With DFT-PBE, we obtain for Au1 Br4 Rb1 (C2/c) a formation energy per atom of -0.78 eV per atom. When Au1 Br4 Rb1 (P21/c) is measured, the formation enthalpy is -497.5 kJ/mol (isoperibol solution calorimetry).
Calculations on Cr1 Ga1 Se2 (R3̄m) with DFT-PBE yield a calculated band gap E_g of 0.00 eV.
Calculations on Lu3 Mo1 Sm3 Te2 (P6̄2m) with the Hubbard-I limit (on PBEsol, with multiplets scaled to measurement) yield a valence state of the f-block ion (Hubbard-I limit) of 3 and a VB → f electron transfer energy in the Hubbard-I limit of 0.6 eV.
With r²SCAN+rVV10, we obtain for Pd1 Rb2 Sb2 (Cmcm) (without spin polarization) a calculated direct gap E_g^dir of 1.09 eV.
With DFT-r2SCAN, we obtain for CeIr3Si2 (Imma) a ρ_calc of 13.09 g/cc and a density of states at the Fermi energy of 0.54 per eV per atom.
With GW (G₀W₀@r²SCAN), we obtain for clinopyroxene-type LiVO₃ a calculated band gap E_g of 5.46 eV. In experiments on it, the band gap is 3.1 eV (powder, 295 K, diffuse reflectance).
Calculations on Br1 La1 Se1 (P2₁/c) with DFT-HSE06 yield a calculated band gap E_g of 3.20 eV.
With DFT-PBE, we obtain for Ca3 Ge1 Lu1 Si5 (Amm2) a magnetization M of 0.00 Bohr magnetons per atom.
With DFT-r2SCAN, we obtain for Pd4 Se1 (P4̄2₁c) a magnetization M of 0.00 Bohr magnetons per atom.
With DFT-PBE, we obtain for Be15 Sc2 Zn2 (R3̄m) a volume of 10.1 Å^3/atom.
With DFT-PBE, we obtain for C1 Cr1 Rh6 Sc1 (F4̄3m) a magnetization M of 0.22 Bohr magnetons per atom.
With DFT-r2SCAN, we obtain for Ga1 Ge2 (I4₁/amd) a magnetization M of 0.00 Bohr magnetons per atom.
Calculations on Ac1 Ba1 Li1 Te3 (Cmcm) with DFT-PBE yield a ρ_calc of 5.63 g/cc, an energy relative to competing phases of 5 meV per atom and a cohesive energy of 3.94 eV per atom.
Calculations on Au1 Cs1 O2 (Cmcm) with r²SCAN+rVV10 yield a volume of 23.7 Å^3/atom.
Calculations on Ti3Mo2S2 (Imm2) with DFT-r2SCAN yield a ρ_calc of 6.16 g/cc, an energy relative to competing phases of 129 meV per atom, a cohesive energy of 5.35 eV per atom and a density of states at the Fermi energy of 0.58 per eV per atom.
Calculations on NaCr3V2S8 (Cm) with DFT-r2SCAN yield a largest site-resolved magnetic moment of 2.74 Bohr magnetons, a J_s of 0.32 T, a modulus of the electron spin polarization P(E_F) of 100 % and an energy by which FM order is favored over the best competing order of -23.1 meV per magnetic atom.